{"formula": "ordered Mg0.5Cd0.5Se0.75Te0.25", "sg": "Pmm2, #25", "xc": "DFT-PBE", "cell length a [Å]": 4.404, "b-axis length [Å]": 8.827, "cell length c [Å]": 6.161, "crystallographic density Dx [g/cm^3]": 4.423, "⟨dNN⟩ [Å]": 2.649}
{"formula": "Y2AlSi2", "sg": "Immm, #71", "xc": "DFT (LDA)", "mean density of states in a window of roughly ±0.2 eV centred on EF [states/eV per atom]": 0.482}
{"formula": "TiWNi2Si4", "sg": "P2/m, #10", "xc": "DFT-r2SCAN", "mean density of states in a window of roughly ±0.2 eV centred on EF [states/eV per atom]": 0.427}
{"formula": "Cu2GaVSe4", "sg": "I-4, #82", "case": "fixed Cu2GaAlSe4 cell", "xc": "DFT-PBE", "net magnetic moment μ [μB/atom]": 0.25}
{"formula": "NaSnNbBiO6", "sg": "F-43m", "xc": "LAK", "mean density of states in a window of roughly ±0.2 eV centred on EF [states/eV per atom]": 0.161}
{"formula": "ordered Al1.5Ga0.5O3", "sg": "R-3, #148", "case": "R-3 site ordering, fraction of unlike pairs = 29%", "xc": "PBE+D3(BJ)", "theoretical VBM–CBM gap [eV]": 4.91, "measured": "Al1.5Ga0.5O3 (alloy, R-3c): band gap = 7.88 eV (film, XPS energy-loss onset)"}
{"formula": "α-Si3N4", "case": "under biaxial strain of +2.4% in the (0001) plane", "xc": "DFT-PBE", "average in-plane normal stress (+ tensile, − compressive) [GPa]": 10.84}
{"formula": "Sr2CaHf2O7", "sg": "I4mm, #107", "case": "fixed Sr2CaTi2O7 cell", "xc": "PBE+U", "CBM effective mass [mₑ]": 0.46}